Calculations on a neutral C interstitial in Cu (Fm-3m) (27-atom cell) with PBE+U yield a density of states within about 0.4 eV of the Fermi level of 0.266 states/eV per atom.
Calculations on Al₂GaO₆Y (R32) with AM05 (remark: doubtful: it includes the strain energy of another functional's geometry) yield an energy of formation of -2.70 eV/atom.
Calculations on a MnP-type GePd(010) slab (7.1 Å slab) with r2SCAN meta-GGA yield a surface energy of 1.23 J/m2.
Calculations on Li2AgNbS4 (P-42m) with DFT-LDA yield a theoretical widest gap near the Fermi level of 2.029 eV and a theoretical gap between filled and empty levels of 2.029 eV.
With DFT (PBE), we obtain for Ta3NbN4 (Cmm2) (remark: doubtful) a shear modulus (Hill average) of 238.4 GPa, a Young's modulus (Hill average) of 576.9 GPa and a Poisson's ratio (Hill average) of 0.210.
Calculations on a neutral vacancy on the oxygen sublattice (site 3 of 3) in O₅Ta₂ (C2/m) (cell size N_atoms = 28) with DFT (PBEsol) yield a mean outward shift of the defect site's first shell of neighbours of 0.065 Å and a largest shift of a host atom of 0.254 Å.
Calculations on an ordered AlP₀.₂₅As₀.₂₅Sb₀.₅(010) slab (Cm) (6.2 Å slab) with DFT (PBEsol) yield a theoretical band gap of 0.00 eV.
Measurements on InS2Tl (layered, C2/c) find a band gap of 2.28 eV (fundamental absorption edge). With HSE06 hybrid DFT, we obtain for InS₂Tl-II a theoretical band gap of 1.07 eV.
Calculations on Ge₅Si₇ (P3m1) with HSE03 yield a theoretical widest gap near the Fermi level of 0.823 eV and a theoretical gap between filled and empty levels of 0.823 eV.
Calculations on O substituting for N (next to 2 Al) in In2Al2N3P (Cm) (1 in 12) with r2SCAN meta-GGA yield a substitution energy of -2.02 eV.
Calculations on a neutral vacancy on the gold sublattice (site 3 of 3) in Au₅CuSn₆ (P3̄m1) (cell size N_atoms = 36) with DFT (PBEsol) (remark: doubtful) yield a density of states within about 0.4 eV of the Fermi level of 0.346 states/eV per atom.
With DFT (PBE), we obtain for substitutional phosphorus on the arsenic site in zinc-blende AsIn (F4̄3m) (1 out of 16) a lattice constant a of 6.176 Å, a mean distance from the doped site to its 4 nearest neighbours of 2.606 Å and a change in volume per atom of -0.699 %.
With DFT (PBEsol), we obtain for AlIn₂NSb₂ (P3m1) a density of states within about 0.4 eV of the Fermi level of 0.228 states/eV per atom.
In the lab, NiTiO3 (R-3) shows an ordered moment of 2.25 μB (ilmenite, for Ni). Calculations on ilmenite NiTiO3 (R-3) with DFT-LDA yield a largest spin moment on one atom of 1.452 μB.
Calculations on a (110) film of PtNiGeSi (about 7 Å thick ({110} on the underlying tetragonal axes)) with DFT (PBEsol) (remark: doubtful) yield a density of states within about 0.2 eV of the Fermi level of 0.305 states/eV per atom.
Calculations on a neutral vacancy on the tantalum sublattice in N₂TaW (Imm2) (cell size N_atoms = 32) with DFT (PBE) yield a mean outward shift of the defect site's first shell of neighbours of 0.057 Å and a largest shift of a host atom of 0.122 Å.
Calculations on Al₂B₂PSb₃ (Fmm2) with DFT (PBEsol) yield an energy of mixing from AlBSb2 and AlBP2 in the P-4m2 structure of 26.41 meV/atom.
With PET-OMAD-S (machine-learned potential), we obtain for ordered PbS₀.₂₅Se₀.₂₅Te₀.₅ (C2/m) an energy of formation of -0.45 eV/atom.
With GFN1-xTB (tight binding), we obtain for neutral antisite molybdenum on the selenium sublattice (site 2 of 4) in Mo₃S₄Se₄Ta (P3m1) (cell size N_atoms = 36) (remark: doubtful: it relaxed to a cell whose proportions differ from the given one's by over 8%) a density of states within about 0.4 eV of the Fermi level of 0.325 states/eV per atom.
Calculations on substitutional aluminum on the silicon site (site 4 of 4) in ordered Si₀.₅Ge₀.₅ (Pm) (1 out of 16) with MACE-MPA-0 (machine-learned potential) yield a substitution energy of 0.28 eV.
Calculations on a CoO₃Y(112̄0) slab (R3̄c) (10.7 Å slab) with PET-OMAD-S (machine-learned potential) yield a surface energy of 1.26 J/m2.
Calculations on the (11-20) surface of ZnZrO3 (R3c) (7.9 Å film) with DFT (PBEsol) yield a surface energy of 1.22 J/m2.
With PBE+D3(BJ), we obtain for a 2D sheet of CrMn₂O₆ (Cmce) (layer number N = 1) an ionization energy of 7.27 eV.
With DFT (PBEsol), we obtain for AlMo₆Pt (Pm3̄) a bulk modulus of 267 GPa.